First-principles data

Experiment gives In2S3 (R-3c) a volume of 21.83 Å³/atom (diffraction).
Q: What does PET-OMat-S+D3(BJ) (machine-learned potential) give for rhombohedral indium sulfide (In₂S₃) (space group No. 166)?
A: The mean atomic volume is 22.1 Å3/atom.

Q: What does DFT-PBE give for rhombohedral Sc₃AlN₄ (space group No. 166) (-1.5% uniaxial strain along [11-20], other dimensions held) (remark: doubtful: the gap is so narrow that the bands may be inverted)?
A: The hole effective mass (harmonic mean over directions) is 0.407 m₀.

Experiment gives GaN (Fm-3m) a bulk modulus of 208 GPa (NaCl type, high-pressure phase, equation-of-state fit, high-pressure X-ray diffraction).
Task: estimate the DFT-PBE result for rocksalt gallium nitride (space group No. 225).
Answer: K0 212 GPa

Task: estimate the MACE-MPA-0 (machine-learned potential) result for orthorhombic CuInSn₂O₆ (space group No. 25).
Answer: mean atomic volume 14.6 Å3/atom